At the PBE level, Ru2PdIrSi2 in P-6m2 (on the lattice of Ru2PdNiSi2) shows a mean density of states in a window of roughly ±0.2 eV centred on EF of 0.809 states/eV per atom. At the LDA level, B₂NP in P3m1 (remark: without LO-TO splitting) shows a highest phonon wavenumber at q = 0 (without LO–TO splitting) of 990 cm-1. According to PBEsol, Fe₃CoS₂Se₂ in Pm (-2% uniaxial strain along [100]) has a volume per atom of 12.9 Å³/atom. At the LDA level, Mg₃PH₃ in Pm-3m shows a volume per atom of 15.4 Å³/atom. At the PBE level, CdCoO2 in Pmc21 (spins alternating (001) planes) shows a largest single-site spin moment (m_max) of 2.432 μB. At the MACE-MPA-0 (machine-learned potential) level, SnZn₃Te₄ in P4/mmm shows a volume per atom of 26.4 Å³/atom. According to PBEsol, C40 tantalum disilicide has a vt (polycrystal) of 4.070 km/s and a Debye characteristic temperature from elastic data of 550.9 K. Experimentally, it has a Debye temperature of 552 K (from elastic constants, resonant ultrasound). At the PBEsol level, SnCu in P4/nmm shows a frequency of the lowest Γ-point optical mode (negative values denote imaginary frequencies) of 43.53 cm-1.